Computed values

optB88-vdW predicts that chalcopyrite CuGaTe2 has a volume of 28.2 Å³ per atom.
HSE06 predicts that tetragonal TlS in I4/mcm, No. 140 has a volume of 27.2 Å³ per atom. When it is measured, the volume is 25.76 Å³/atom (diffraction).
PBE gives trigonal calcium iodide CaI2 in P-3m1, No. 164 a volume of 46.9 Å³ per atom.
HSE06+D3 gives triclinic B4 Be4 Na2 O11 in P1, No. 1 a volume of 9.3 Å³ per atom.
RPBE gives alpha-V2O5 (remark: it relaxed far from the starting structure) a volume of 17.8 Å³ per atom. Measurements on V2O5 (Pmmn) find a volume of 12.65 Å³/atom (diffraction).
r2SCAN predicts that tetragonal rubidium lead bromide RbPb2Br5 in I4/mcm, No. 140 has a volume of 33.4 Å³ per atom. Experiment gives it a volume of 32.05 Å³/atom (diffraction).
AM05 predicts that Na7Co2O6 in C2/c has a volume of 14.4 Å³ per atom. In the lab, it shows a volume of 14.47 Å³/atom (diffraction).
LDA gives cubic Ce-Sn compound CeSn3 in Pm-3m, No. 221 a volume of 24.4 Å³ per atom. Measurements on CeSn3 (Pm-3m) find a volume of 26.14 Å³/atom (diffraction).
BLYP gives cotunnite (PbCl2) in Pnma a volume of 53.9 Å³ per atom. As measured, PbCl2 (Pnma) has a volume of 25.91 Å³/atom (diffraction).
revPBE gives Sr2CuO2Cl2 in I4/mmm (remark: it relaxed far from the starting structure) a volume of 23.5 Å³ per atom. As measured, it has a volume of 17.63 Å³/atom (diffraction).
vdW-DF2 gives rhombohedral Li-Al compound Li3Al2 in R-3m, No. 166 a volume of 16.4 Å³ per atom.
r2SCAN+rVV10 gives Sr2CaWO6 in P21/c a volume of 13.7 Å³ per atom. Experimentally, it has a volume of 13.84 Å³/atom (293 K, diffraction).